Computed values

1. CoNi2Cu2Al5 in P4mm, Zn substituting for Al (next to 6 Al, 4 Co and 4 Cu), 1 in 20: PBEsol+DMFT long-time d-shell moment in the paramagnet (maximum over sites) 0.266 μ_B, maximum short-time (τ = 0) d-shell moment 1.316 μ_B
2. Hf3S5Te in P31m, two-dimensional (2D) nanosheet, 4 ML: LDA (remark: doubtful) valence band maximum below the vacuum level 5.94 eV
3. Mo2GaC in R3m: SevenNet-l3i5 (machine-learned potential) lowest zone-center optical phonon frequency (negative if imaginary) 96.01 1/cm
4. Ba2Zn4Ga3Si in P-4m2: GGA-PBEsol D(E) averaged from about 0.4 eV below to about 0.4 eV above EF 0.455 states/eV per atom
5. SnGe2STe2 in Pm, neutral interstitial hydrogen atom (H_i), 24-atom cell, μi = μi(pure element): PET-MAD-S 1.6 (machine-learned potential) defect formation energy 0.99 eV
6. Ti3MoGa2 in P4/mmm, aluminum substituting for gallium (AlGa), 1 out of 8: PET-OMat-S (machine-learned potential) substitution energy 0.16 eV
7. Zr2V3Ru in P6_3/mmc, (10-10) face, 4.5-Å-thick slab: r²SCAN D(E) averaged from about 0.2 eV below to about 0.2 eV above EF 1.287 states/eV per atom
8. ordered AlAs0.2Sb0.8 in I-4, neutral interstitial hydrogen atom (H_i), 40-atom cell, μi = μi(pure element): r²SCAN defect formation energy 1.77 eV
9. Hf2Ni2Zn3 in C2/m: HSE calculated E_gap 0.00 eV
10. MgAu3Zn4 in C2/m: GGA-PBEsol formation enthalpy -0.27 eV/atom
11. BiSeBr (bismuth selenobromide) in P3m1, two-dimensional (2D) nanosheet, 4 ML: rVV10 calculated smallest valence-to-conduction band gap at the same k-point 0.516 eV [observed: BiSeBr (Pnma): smallest direct gap = 1.54 eV (film, room-temperature photoluminescence peak)]
12. ordered In0.25Ga0.75Te0.25Se0.75 in Cm: r²SCAN+D3(BJ) atomic volume 27.5 Å3/atom
13. TiPdAu in I4mm, (100) face, 8.3-Å-thick slab: LDA electron work function 4.15 eV
14. CsMgTlCl6 in P312: HSE atomic volume 33.7 Å3/atom
15. hcp ruthenium in P6_3/mmc, substitutional iridium impurity (IrRu), 1 out of 36: SevenNet-0 (machine-learned potential) substitution energy -0.05 eV
16. La3Pt4Zn4 in Immm: GGA-PBEsol formation enthalpy -0.84 eV/atom